At the GGA-PBE level, B2 ZrRu [Pm-3m] shows a formation enthalpy of -0.65 eV atom⁻¹. Measurements on ZrRu (Pm-3m) find a formation enthalpy of -137 kJ/mol (calorimetry). According to HSE06@PBE, HfSiO4 [R-3m] (-0.75% biaxial strain in the (0001) plane) has a calculated E<sub>g</sub> (direct) of 6.335 eV.